We ran PBEsol+D3(BJ) on ZnO (R3m, no. 160) and found that its volume is 11.5 Å^3/atom. In the lab, ZnO (P63mc) shows a volume of 11.90 Å³/atom (293 K, diffraction).

We ran Stillinger-Weber (force field) on Cd5S2SeTe2 (I-4m2, no. 119) and found that its volume is 28.8 Å^3/atom.